crystal & space group & functional & average volume per atom [Å³ per atom] & experiment \\
\hline
LaAuSb & P-6m2 & r2SCAN+rVV10 & 26.9 & LaAuSb (P63/mmc): volume 26.13 Å³/atom (295 K, diffraction) \\
PbBi2Te2Se2 & R-3m & optB86b-vdW & 31.7 & - \\